- barium disulfide (BaS2) [Immm], (010) in-plane biaxial strain of +2.4%: MACE-MPA-0+D3(BJ) (machine-learned potential) volume 31.4 Å³ per atom [experiment: unstrained BaS2 (C2/c): volume 29.04 Å³/atom (diffraction)]
- rock-salt hafnium nitride, uniaxial strain ε = +1.2% along [111]: PBEsol+SOC volume 11.4 Å³ per atom [experiment: unstrained HfN (Fm-3m): volume 11.53 Å³/atom (diffraction)]
- Fe3Ge [Pm-3m], +1.6% biaxial strain in the (001) plane: SevenNet-l3i5 (machine-learned potential) volume 12.3 Å³ per atom [experiment: unstrained Fe3Ge (P63/mmc): volume 12.21 Å³/atom (diffraction)]
- Sr2AgIn3 [Cm]: MACE-MPA-0 (machine-learned potential) volume 29.4 Å³ per atom
- AuSn2Sb [R-3m]: DFT (PBEsol) volume 25.1 Å³ per atom
- Na2PdF3Br [Amm2]: r2SCAN meta-GGA volume 16.8 Å³ per atom
- FeCu4S4 [I-42m], uniaxial strain ε = +2% along [001]: DFT (PBEsol) volume 16.1 Å³ per atom
- CaYRh2 [Fm-3m]: rMS-RPBEl volume 20.1 Å³ per atom